Simulation summary

1. SnGeS3 (P21/c, no. 14): DFT-PBEsol theoretical E_g 1.22 eV [experiment: band gap = 2.23 eV]
2. BaAg2SnS4 (I222, no. 23): optB88-vdW theoretical E_g 0.29 eV [experiment: optical gap = 1.77 eV (at room temperature, by diffuse reflectance, on a polycrystalline sample)]
3. tetragonal CsO2 (I4/mmm, no. 139): B3LYP theoretical E_g 2.48 eV
4. orthorhombic LaInO3: HSE06+D3 theoretical E_g 4.54 eV
5. Tl3CuNb2Se12 (P21/c, no. 14): B3LYP (remark: it relaxed far from the starting structure) theoretical E_g 2.27 eV
6. SrIn2As2 (P63/mmc, no. 194): LAK theoretical E_g 0.22 eV
7. LaCuOTe (P4/nmm, no. 129): DFT-HSE06 theoretical E_g 2.29 eV [experiment: band gap = 2.3 eV (ZrCuSiAs type)]
8. Cd4P2I3 (Pbca, no. 61), using the r2SCAN-rVV10 relaxed structure: G₀W₀@HSE06 theoretical E_g 2.67 eV
9. TiNiSb (F-43m, no. 216): AM05 theoretical E_g 0.00 eV
10. KSb (P21/c, no. 14), using the r2SCAN-rVV10 relaxed structure: GLLB-SC theoretical E_g 1.59 eV [experiment: band gap = 0.9 eV]
11. Ba2InSbSe5 (Cmc21): DFT-r2SCAN theoretical E_g 1.13 eV [experiment: band gap = 1.92 eV (powder)]
12. RbSb (P212121, no. 19): HSE06+D3 theoretical E_g 1.22 eV [experiment: band gap = 0.88 eV]